r2SCAN meta-GGA predicts that MgRu2Sn2 (P4/mbm) has a states at the Fermi level per eV per atom of its element (Ru 4d) of 0.62, a states at the Fermi level per eV per atom of its element (Sn 5s) of 0.012 and a states at the Fermi level per eV per atom of its element (Sn 5p) of 0.18.
r2SCAN+U+rVV10 gives AuTiF6 (P-1) a sizes of spin moments (with spin-orbit coupling, Au) of 0.57 μB.
r2SCAN meta-GGA gives Mg4RhPt (C2/m) an elastic constant (C44) of 65.4 GPa, an elastic constant (C55) of 57.3 GPa, an elastic constant (C66) of 71.6 GPa, an elastic constant (C15) of -29.3 GPa, an elastic constant (C25) of 0.5 GPa and an elastic constant (C35) of -1.6 GPa.
r2SCAN meta-GGA predicts that Y2Ni3 (Fdd2) has a field gradient Vzz (Y) of 5.63 ×10²¹ V/m² and a field gradient's asymmetry (Y) of 0.67.
r2SCAN meta-GGA predicts that fcc hafnium has a reflectance (450 nm) of 42 %, a reflectance (550 nm) of 49 %, a reflectance (633 nm) of 61 % and a reflectance (650 nm) of 62 %.
r2SCAN+U predicts that Bi2V3(PO4)6 (P1) has an other spins edge below the valence band top of 1.11 eV and an other spins edge above the conduction band bottom of 0.16 eV.
r2SCAN meta-GGA gives Sr2PdPt2 (Immm) a field gradient Vzz (Sr) of -5.69 ×10²¹ V/m², a field gradient's asymmetry (Sr) of 0.62, a quadrupole coupling size (Sr) of 42.0 MHz, a highest NQR line (Sr) of 6.77 MHz, a field gradient Vzz (Pd) of 7.03 ×10²¹ V/m² and a field gradient's asymmetry (Pd) of 0.87.
r2SCAN+rVV10 predicts that CsTlPuSe3 (P2_1/m) has a largest spin moment within a sphere of 4.21 μB.
r2SCAN meta-GGA predicts that iridium-193 Mössbauer spectra of Y2CoIr3P4 (P-4m2) has a mean isomer shift against Ir metal of 0.45 mm/s.
r2SCAN meta-GGA predicts that ZnSc6Se5 (C2/m) has a formation energy of -1.6 eV per atom.
r2SCAN+rVV10 gives hexagonal close-packed xenon a hole mass (in the ab plane) of 3.8 m_e and a hole mass (along c) of 3.4 m_e.
r2SCAN meta-GGA predicts that Ni6GaAs (P4/mmm) has an interband ε2 (3 eV) of 9.5 and an interband ε2 (5 eV) of 8.2.
r2SCAN+U gives Ba2NiTcO6 (R-3m) a mean spins with what they induce (Ni) of 2 μB.
r2SCAN+rVV10 shifted to the HSE06 gap gives AgInZrSe3 (P2_1/m) a theoretical onset above band gap of 0.32 eV, an onset of direct absorption at 10 per μm of 2.06 eV, a direct absorption at 589 nm of 13 per μm and an efficiency of an ideal solar cell 0.5 μm thick by direct absorption of 20.7 %.
r2SCAN meta-GGA gives Ti4Fe3Co (Pmmm) a unscreened plasma energy of free electrons of 4.21 eV, a least unscreened plasma energy over polarisations of 3.97 eV, a lowest plasmon of 15.91 eV, a sunlight absorbed by an opaque piece of 45 %, a daylight through a 10 nm film of 18 % and a width of hyperbolic range of 0.00 eV.
r2SCAN meta-GGA gives Ba2HfO2S2 (I4/mmm) a quadrupole coupling size (Hf) of 1153 MHz, a highest NQR line (Hf) of 247 MHz, a field gradient Vzz (O) of 1.04 ×10²¹ V/m², a field gradient's asymmetry (O) of 0.97, a quadrupole coupling size (O) of 0.646 MHz and a highest NQR line (O) of 0.172 MHz.
r2SCAN meta-GGA predicts that Li3YPu2S6 (C2/m) has a mean Bader charge (Li) of 0.91 e, a mean Bader charge (Y) of 2.01 e, a mean Bader charge (Pu) of 1.81 e and a mean Bader charge (S) of -1.39 e.
r2SCAN shifted to the HSE06 gap gives CaLuCuSeS2 (Cmcm) a refractive index at long wavelengths of 2.50, an electronic permittivity of 6.25, a refractive index at 589 nm of 2.66, a birefringence at long wavelengths of 0.061, a birefringence at 589 nm of 0.073 and an onset of direct absorption at 1 per μm of 2.88 eV.
r2SCAN meta-GGA gives Cu3MnSe2S2 (Cmm2) a field gradient Vzz (S) of 2.74 ×10²¹ V/m², a field gradient's asymmetry (S) of 0.02, a quadrupole coupling size (S) of 4.60 MHz and a highest NQR line (S) of 2.30 MHz.
HSE06 hybrid DFT gives NaSr2InBr6 (R3) a theoretical band gap of 4.1 eV.
r2SCAN meta-GGA gives CaTa2O(P4O13)(P2O7) (C2/m) a volume of 15 Å³ per atom.
r2SCAN meta-GGA predicts that HfTaFeCo (F-43m) has a theoretical band gap of 0.0 eV.
HSE06 hybrid DFT predicts that raspite (lead tungstate) has a theoretical least direct gap of 3.95 eV, a theoretical band gap with spin-orbit coupling of 3.75 eV and a theoretical least direct gap with spin-orbit coupling of 3.78 eV. In the lab, it shows an optical gap of 3.75 eV (6 K, exciton band from reflectance with Kramers-Kronig analysis).
r2SCAN meta-GGA predicts that RbKPaO4 (I4mm) has a sizes of spin moments (with spin-orbit coupling, O) of 0.07 μB and a net spin moment (with spin-orbit coupling) of 0.38 μB per formula unit.